DFT results

r²SCAN+rVV10 run on monoclinic K3Ce2VS6 (potassium cerium vanadium sulfide) (space group C2/m) finished: average volume per atom = 25.1 A^3/atom
r2SCAN run on K2Cu4Am4S9 (space group C2/m) finished: Vzz at the K nucleus = -1.35 ×10²¹ V/m², asymmetry parameter of the electric field gradient at K = 0.04, magnitude of e²qQ/h at the K site = 1.97 MHz, highest zero-field quadrupole resonance frequency of the K nuclei = 0.983 MHz
r2SCAN run on orthorhombic intermetallic Sc5NiGa2 (space group Pbam) finished: Vzz at the Ni nucleus = -3.58 ×10²¹ V/m², asymmetry parameter of the electric field gradient at Ni = 0.56, magnitude of e²qQ/h at the Ni site = 14.0 MHz, highest zero-field quadrupole resonance frequency of the Ni nuclei = 7.37 MHz, Vzz at the Ga nucleus = 7.31 ×10²¹ V/m², asymmetry parameter of the electric field gradient at Ga = 0.07
r2SCAN run on rhombohedral Ti3Ta3Sb2 (titanium tantalum antimonide) (space group R32) finished: unscreened Drude plasma frequency ħω_p = 3.53 eV, lowest volume plasmon energy Ep = 19.31 eV, αs (opaque sample) = 43 %, visible light transmission (VLT) through a 10 nm film = 19 %, hyperbolic window width = 0.00 eV, average imaginary part of the interband relative permittivity (800–2500 nm) = 34
r²SCAN+rVV10 run on Rb8As2Se (space group Immm) finished: energy separation between the two highest valence bands = 0.01 eV
r²SCAN+rVV10 run on orthorhombic Ba2BiAlS5 (barium bismuth aluminum sulfide) (space group Cmc21) finished: bulk modulus K = 47 GPa
r2SCAN run on monoclinic intermetallic HfTa6Mo2 (space group C2/m) finished: unscreened Drude plasma frequency ħω_p = 5.14 eV, smallest principal Drude plasma energy ħω_p = 3.76 eV, lowest volume plasmon energy Ep = 21.28 eV, Q_LSP (−ε′/ε″) at 633 nm = 0.09, αs (opaque sample) = 37 %, visible light transmission (VLT) through a 10 nm film = 26 %
r²SCAN shifted to the HSE06 gap run on Zr2ON2 (space group I4/mmm) finished: long-wavelength index of refraction = 2.24, optical permittivity ε_opt = 5.02, n(589 nm) = 2.36, birefringence in the long-wavelength limit = 0.253, double refraction for 589 nm light = 0.346, νd = 13
r2SCAN run on La5AgGa4 (space group P4/mmm) finished: Vzz at the Ag nucleus = -1.74 ×10²¹ V/m², asymmetry parameter of the electric field gradient at Ag = 0.00
r2SCAN run on rhombohedral intermetallic Ba6Rh2PdAu (space group R3) finished: ΔEf = -0.35 eV/atom
r2SCAN run on cubic intermetallic Sr12MgZn6 (space group Im-3) finished: ΔEf = -0.12 eV/atom
r2SCAN run on tetragonal intermetallic La2Ir4CuSn3 (space group P-4m2), tin-119 Mössbauer spectra finished: mean isomer shift δ with respect to CaSnO3 or SnO2 = 1.54 mm/s
r²SCAN+U run on monoclinic Rb2KNpCl6 (rubidium potassium neptunium chloride) (space group P21/c) finished: Np atomic magnetic moment μ(Np) = 3.70 μB
r2SCAN run on orthorhombic LiBa3Ru2O9 (lithium barium ruthenium oxide) (space group Cmcm) finished: ∂Eg/∂p = -3.8 meV/GPa, calculated slope of Eg versus the natural logarithm of volume = 0.35 eV, calculated direct-gap volume deformation potential aV = 0.35 eV, logarithmic volume derivative of the magnetic moment = 0.23, bulk modulus of elasticity = 91.8 GPa
r2SCAN run on BaMg4Zn2 (space group Cmmm) finished: maximum ρλ over the transport axes = 17.1 ×10⁻¹⁶ Ω m²
r²SCAN+U+rVV10 run on monoclinic NaMnInCl4 (sodium manganese indium chloride) (space group P21/m) finished: average volume per atom = 26.8 A^3/atom
r2SCAN run on trigonal LaScPt2Ge2 (lanthanum scandium platinum germanide) (space group P-3m1) finished: ΔEf = -1.20 eV/atom
r²SCAN+rVV10 shifted to the HSE06 gap run on monoclinic Cs2 Mo1 O2 S2 (space group P21/c) finished: long-wavelength index of refraction = 2.00, optical permittivity ε_opt = 4.01, n(589 nm) = 2.10, birefringence in the long-wavelength limit = 0.203, double refraction for 589 nm light = 0.298, νd = 12
r²SCAN shifted to the HSE06 gap run on orthorhombic N2 O1 Si2 (space group Cmc21) finished: RI at 589 nm (along a) = 1.72, b-axis refractive index at 589 nm = 1.78, refractive index at 589 nm for light polarized along c = 1.80; vs lab value: refractive index = 1.855 (at 589 nm, middle principal value)
r²SCAN+rVV10 run on orthorhombic Sr2CuZrSe5 (strontium copper zirconium selenide) (space group Cmc21) finished: average atomic basin volume of strontium from Bader analysis = 18.6 Å^3, average atomic basin volume of copper from Bader analysis = 13.9 Å^3, average atomic basin volume of zirconium from Bader analysis = 13.6 Å^3, average atomic basin volume of selenium from Bader analysis = 31.5 Å^3
r²SCAN+rVV10 run on KThCl5 (space group C2/c) finished: average volume per atom = 33.0 A^3/atom
r2SCAN run on tetragonal BaAg6P2 (barium silver phosphide) (space group P4/mmm) finished: bulk modulus K = 60 GPa
r2SCAN run on tetragonal Nb5Ge3 (remark: metallic, and in good metals electrons carry most of the heat) finished: Wiedemann–Franz electronic thermal conductivity at room temperature = 21 W/mK, bulk-to-shear modulus ratio = 1.85, longitudinal elastic wave velocity (vl) = 6.20 km/s, speed of sound (transverse waves) = 3.47 km/s, Debye sound velocity vD = 3.87 km/s, ΘD = 451 K, κph,min = 1.1 W/mK
HSE06 run on Mg2CoV2O8 (space group Cmce) finished: calculated E_gap = 3.68 eV
r2SCAN run on tetragonal intermetallic TbZnSn2 (space group P4/nmm) finished: unscreened Drude plasma frequency ħω_p = 5.18 eV, smallest principal Drude plasma energy ħω_p = 3.86 eV, lowest volume plasmon energy Ep = 14.04 eV, αs (opaque sample) = 39 %, visible light transmission (VLT) through a 10 nm film = 17 %, hyperbolic window width = 0.00 eV
r2SCAN run on triclinic B1 La1 N2 (space group P-1) finished: number of electrons in occupied 5d states per La atom = 1.3, band center ε_5d − E_VBM of occupied La states = -2.34 eV, number of electrons in occupied 4f states per La atom = 0.2, band center ε_4f − E_VBM of occupied La states = -1.43 eV, number of electrons in occupied 2p states per B atom = 1.2, band center ε_2p − E_VBM of occupied B states = -4.10 eV
r²SCAN+rVV10 run on orthorhombic Cu1 Rb1 Se2 Te1 Zr1 (space group Cmcm) finished: ΔEf = -1.19 eV/atom
r²SCAN+rVV10 run on orthorhombic RbLuMnS3 (rubidium lutetium manganese sulfide) (space group Cmcm) finished: average atomic basin volume of rubidium from Bader analysis = 27.4 Å^3, average atomic basin volume of lutetium from Bader analysis = 13.7 Å^3, average atomic basin volume of manganese from Bader analysis = 12.7 Å^3, average atomic basin volume of sulfur from Bader analysis = 31.7 Å^3
r2SCAN run on CaNiRu (space group Imma) finished: ΔEf = -0.04 eV/atom
r²SCAN+rVV10 run on K3La2AcTe6 (space group C2/m) finished: average atomic basin volume of potassium from Bader analysis = 22.7 Å^3, average atomic basin volume of lanthanum from Bader analysis = 24.0 Å^3, average atomic basin volume of actinium from Bader analysis = 27.5 Å^3, average atomic basin volume of tellurium from Bader analysis = 54.4 Å^3
r²SCAN+U shifted to the HSE06 gap run on monoclinic Na2MnGa2O6 (sodium manganese gallium oxide) (space group C2/m) finished: energy at which direct absorption first reaches 1 per micrometre = 4.44 eV, calculated offset of the absorption onset above the band gap = 0.23 eV, energy at which direct absorption first reaches 10 per micrometre = 4.57 eV, α_direct at λ = 589 nm = 0.00 per μm, ideal solar conversion efficiency of a 0.5 micron thick PV cell without phonon-assisted absorption = 0.0 %
r2SCAN run on monoclinic intermetallic V4W3Cr2 (space group C2/m) finished: ΔEf = 0.00 eV/atom